Computed values

crystal & symmetry & case & functional & cell volume per atom [Å³/atom] & measured \\
\hline
Ti$_8$Si & #155 & - & r²SCAN & 16.7 & - \\
SnCoGe & #64 & - & r²SCAN & 16.5 & - \\
infinite-layer FeSrO$_2$ & - & - & r²SCAN+U & 13.9 & volume = 13.84 Å³/atom (diffraction) \\
MgAl2GeN4 & Pmn21 & - & r²SCAN & 11.0 & - \\
AuSrAs & #194 & - & r²SCAN & 24.8 & - \\
Hf$_3$Al$_2$N$_5$ & #156 & - & r²SCAN & 11.5 & - \\
Cr2B & I4/mcm & - & r²SCAN & 9.2 & volume = 9.67 Å³/atom (diffraction) \\
elemental gallium (Ga) & #166 & no spin & r²SCAN+rVV10 & 21.4 & Ga (Cmcm): volume = 18.63 Å³/atom (220 K, diffraction) \\
MoV$_2$O$_7$ & #4 & - & HSE06+D3 & 10.3 & - \\
PtCaO$_3$ & #62 & no spin & r²SCAN+rVV10 & 11.4 & PtCaO3 (Cmcm): volume = 11.40 Å³/atom (diffraction) \\
BaCoInO4 & P-1 & - & r²SCAN+U & 13.4 & - \\
MoRuIn$_2$Se$_6$ & #2 & - & r²SCAN+rVV10 & 23.8 & - \\
V$_3$InO$_8$ & #15 & - & r²SCAN+U & 12.7 & - \\
In$_2$GeO$_2$ & #10 & - & r²SCAN & 19.5 & - \\
In$_2$ZnSiN$_4$ & #14 & - & r²SCAN & 13.0 & - \\
RbCuFe2Se4 & P31 & - & HSEsol & 24.5 & - \\
TiHfSe$_3$ & #163 & - & r²SCAN+rVV10 & 21.5 & - \\
RuNbS$_4$ & #12 & - & r²SCAN & 20.0 & - \\
Y3Rh2Ge & Pnma & - & r²SCAN & 22.0 & - \\
Sn$_2$Sb$_2$O$_5$ & #10 & - & r²SCAN+rVV10 & 15.7 & - \\
Be3N2 & R-3m & - & r²SCAN & 8.0 & Be3N2 (Ia-3): volume = 6.75 Å³/atom (diffraction) \\
RhSiSb & #14 & - & r²SCAN+rVV10 & 18.1 & - \\
CrTe & Fm-3m & - & r²SCAN+rVV10 & 23.2 & CrTe (P63/mmc): volume = 21.31 Å³/atom (diffraction) \\
CuWSi$_2$ & #123 & - & r²SCAN & 13.2 & - \\
NbVO5 & Cm & - & r²SCAN & 12.2 & - \\
AlAuSi$_2$ & #12 & - & r²SCAN & 18.7 & - \\
CdTh3Pa2Te4 & P4/mmm & - & r²SCAN+rVV10 & 27.9 & - \\
Mg$_5$CBi$_2$ & #123 & - & r²SCAN+rVV10 & 23.0 & - \\
yttrium manganese iron oxide Y$_4$MnFe$_3$O$_{12}$ & Pc & - & r²SCAN & 11.2 & - \\
takedaite (tricalcium borate) & - & - & r²SCAN & 11.5 & volume = 11.59 Å³/atom (diffraction) \\
CoSi$_2$Bi & #129 & - & r²SCAN+rVV10 & 17.9 & - \\
Be$_4$FeTi & #216 & - & r²SCAN & 9.4 & - \\